Within TPSS, Si$_{3}$C$_{2}$Ge in P6$_{3}$mc is found to have an average volume per atom of 13.0 Å3/atom.

Pb$_{2}$Si$_{6}$C$_{7}$Ge in P3m1 was studied in GFN1-xTB (tight binding), where its average volume per atom equals 14.3 Å3/atom.

Within PET-OMAD-S (machine-learned potential), Ti$_{2}$ZrBa$_{3}$O$_{9}$ in P4mm is found to have an average volume per atom of 13.3 Å3/atom.

Within rigid-ion Morse (force field), anatase TiO$_{2}$ in I4$_{1}$/amd (+3% (001) biaxial strain) is found to have an average volume per atom of 11.7 Å3/atom. Measurements on unstrained TiO2 (I41/amd) find a volume of 11.17 Å³/atom (diffraction).

Within DFT (LDA), ZrSSe in R3m is found to have an average volume per atom of 22.2 Å3/atom.

CdGdCsTe$_{3}$ in Cmcm was studied in PBE+U, where its average volume per atom equals 39.7 Å3/atom. Experimentally, it has a volume of 37.29 Å³/atom (293 K, diffraction).

Within MACE-MPA-0 (machine-learned potential), ZnGaInO$_{4}$ in R3m (uniaxial strain ∥ [11$\bar{2}$0]: -1%) is found to have an average volume per atom of 12.2 Å3/atom.

Within DFT-r2SCAN, TiHfCN in R-3m (+2% uniaxial strain along [11-20]) is found to have an average volume per atom of 11.1 Å3/atom.

Within PET-OMat-S (machine-learned potential), CuCo$_{2}$ in P$\bar{3}$m1 is found to have an average volume per atom of 11.2 Å3/atom.

Ga3AlAs3Sb in Cm (+1.6% uniaxial strain along [001]) was studied in DFT-PBEsol, where its average volume per atom equals 24.4 Å3/atom.

Within MACE-MPA-0 (machine-learned potential), NbTaSe$_{5}$ in Cm is found to have an average volume per atom of 34.0 Å3/atom.

β-MoGe2 in I4/mmm (+0.5% biaxial strain in the (001) plane) was studied in CHGNet 0.3.0 (machine-learned potential), where its average volume per atom equals 15.5 Å3/atom. Experiment gives unstrained MoGe2 (Pnma) a volume of 15.65 Å³/atom (diffraction).

Within DFT-PBE, GeSiCSn in R3m (-1.2% (10$\bar{1}$0) biaxial strain) is found to have an average volume per atom of 18.7 Å3/atom.

AlCuSi$_{2}$O$_{6}$ in C2/c was studied in MACE-MPA-0 (machine-learned potential), where its average volume per atom equals 14.4 Å3/atom.

Ru$_{2}$Zr$_{2}$AsP in P$\bar{6}$ was studied in DFT-PBEsol, where its average volume per atom equals 15.5 Å3/atom.

Within PET-OMat-S (machine-learned potential), CoNiMn$_{2}$ in Pmm2 is found to have an average volume per atom of 10.6 Å3/atom.